Simulation summary

r²SCAN predicts that the antiperovskite Fe3CuN (210) surface has a surface energy σ of 1.90 J/m². HSE06+D3 predicts that InGa3(NO2)4(NO3)16 in #82 has a calculated electronic band gap Eg with SOC included of 3.81 eV, a volumetric mass density of 2.35 g cm⁻³ and an energy relative to competing phases of 1 meV/atom. r²SCAN+rVV10 gives the MgZn2-type BaMg2 (11-22) surface a work function φ of 2.82 eV. HSE06+D3 gives Ba2Bi2O5 in #14 an average volume per atom of 17.8 A^3/atom. r²SCAN predicts that SrPd2Zn3 in P6/mmm has a K0 of 89 GPa. r²SCANh gives Mg7CdZn16S24 in #6 a net magnetic moment μ of 0.00 μB per atom. r²SCAN predicts that Ni32B23S in #6 (without spin polarization) has a volumetric mass density of 7.67 g cm⁻³, a cohesive energy Ec of 5.52 eV/atom and a density of states at the Fermi level of 0.408 per eV per atom. r²SCAN predicts that MgCuAl in Imma has a volumetric mass density of 4.10 g cm⁻³, an energy relative to competing phases of 9 meV/atom, a cohesive energy Ec of 3.28 eV/atom and a density of states at the Fermi level of 0.19 per eV per atom. GGA-PBEsol predicts that antiperovskite MgNi3C has a volumetric mass density of 6.57 g cm⁻³, an energy relative to competing phases of 45 meV/atom and a density of states at the Fermi level of 1.07 per eV per atom. r²SCAN predicts that Mo2OsB2 in #127 has a volumetric mass density of 12.08 g cm⁻³, an energy relative to competing phases of 155 meV/atom, a cohesive energy Ec of 6.59 eV/atom and a density of states at the Fermi level of 0.46 per eV per atom. r²SCAN predicts that MgNbPt2 in #225 has a Wulff-averaged surface energy of 1.34 J/m², an equilibrium crystal shape (ECS) flatness of 1, an elongation of the crystal's equilibrium form of 1, a Wulff shape sphericity Ψ of 0.93 and an energy of formation for a particle 5 nanometres in size of -0.461 eV/atom. r²SCAN predicts that Ta2Ge in #62 has a K0 of 210 GPa. r²SCAN gives Ba4OF6 in P42/nmc a K0 of 57 GPa. r²SCAN predicts that Co2PdSe4 in #227 has an E_f of -0.34 eV/atom. r²SCAN predicts that the Fe7Co2 (01-12) surface in #164 has a surface energy σ of 2.71 J/m². When LiInO2 (I41/amd) is measured, the optical gap is 4.0 eV (from a Tauc plot, at an unstated temperature, by diffuse reflectance, on a powder). HSE gives LiInO2 in R-3m a calculated minimum direct energy gap of 4.15 eV and a calculated electronic band gap Eg with SOC included of 4.01 eV.